r²SCAN run on Ti3GaO (Cmcm) finished: calculated electronic band gap = 0.0 eV [measured: band gap = 0 eV (metallic, no gap)]